crystal	space group	case	theory	remark	result	experiment
WCl₆ (tungsten(VI) chloride)	#229	+1% biaxial strain in the (001) plane, other dimensions held	rev-vdW-DF2	-	calculated minimum direct energy gap 1.966 eV	-
W₂Re₂S₄TeSe₃	#6	at 1.5 GPa	PBE+D3(BJ)	-	cell parameter a 5.580 Å; lattice parameter b 3.198 Å; c-axis lattice parameter 12.41 Å; D_calc 9.244 g/cm3; average nearest-neighbor distance 2.444 Å; minimum first-shell distance around Re 2.360 Å	-
MoCo₂NiSi₈	#160	-	SevenNet-l3i5 (machine-learned potential)	without LO-TO splitting	top zone-centre optical mode 440 cm⁻¹	-
Sc₂InGaSe₆	#164	-	PET-MAD-S 1.6 (machine-learned potential)	-	V/N 26.0 Å³ per atom	-
InGa₂Al₃N₆	#156	-3% uniaxial strain along [0001]	PBE+D3(BJ)	-	calculated minimum direct energy gap 1.456 eV	-
InGa₃PAs₃	#25	-1.5% uniaxial strain along [010]	PET-OMAD-S (machine-learned potential)	-	E_strained − E_unstrained 1.527 meV atom⁻¹; uniaxial stress (tension positive) -1.423 GPa	-
KTaO₃ (potassium tantalum oxide)	#148	-	GGA-PBE	-	V/N 15.7 Å³ per atom	KTaO3 (Pm-3m): volume 12.69 Å³/atom (298 K, diffraction)
Li₂IrReO₆	#146	-	GGA-PBEsol	-	V/N 9.9 Å³ per atom	-
RuNi₃GeSi₃	#146	-	LDA	-	average DOS within approximately ±0.2 eV of the Fermi level 0.346 states/eV per atom	-
TaV2MoCN3	P3m1	-	r²SCAN+rVV10	-	total DOS at the Fermi energy 0.252 states/eV per atom	-
Fe₃CoNi₂	#12	-	EAM (force field)	-	lowest zone-centre optic mode frequency (negative when imaginary) 75.27 cm⁻¹	-
GeSi₃O₈	#71	+1.5% biaxial strain in the (001) plane	GGA-PBEsol	-	E_strained − E_unstrained 8.782 meV atom⁻¹; average in-plane stress (tensile positive) 11.16 GPa	-
BaCaTi₂O₆	#123	-2.4% biaxial strain in the (110) plane	PET-OMat-S (machine-learned potential)	-	V/N 12.0 Å³ per atom	-
PbGe7	P3m1	-	MACE-MPA-0 (machine-learned potential)	-	V/N 25.5 Å³ per atom	-
La₃Sn	#221	-	r²SCAN	-	average DOS within approximately ±0.2 eV of the Fermi level 1.376 states/eV per atom; Fermi velocity averaged over the Fermi surface 3.365 10⁵ m/s; Hill shear modulus 23.68 GPa; E_VRH 60.24 GPa; single-crystal elastic constant C11 67.79 GPa; single-crystal elastic constant C12 32.19 GPa	-
LiAg₂	#164	-	PET-OMAD-S (machine-learned potential)	-	lowest zone-centre optic mode frequency (negative when imaginary) 59.49 cm⁻¹	-